Q: What does DFT (LDA) give for MoSeTe (space group P-3m1, no. 164) (remark: without LO-TO splitting)?
A: The ω_max(Γ) is 323 cm⁻¹.

Q: What does PET-OMAD-S (machine-learned potential) give for Cd6Zn2S3Se5 (space group R3m) (remark: without LO-TO splitting)?
A: The ω_max(Γ) is 258 cm⁻¹.

Task: estimate the DFT-PBE result for GaAlN2 (space group Cm) (remark: without LO-TO splitting).
Answer: ω_max(Γ) 691 cm⁻¹

Q: What does PBEsol+D3(BJ) give for SiO2 (space group P6322, no. 182) (remark: without LO-TO splitting)?
A: The ω_max(Γ) is 1261 cm⁻¹.
In experiments on SiO2 (rutile (stishovite), P42/mnm), the highest zone-centre phonon is 967 cm⁻¹ (Raman scattering).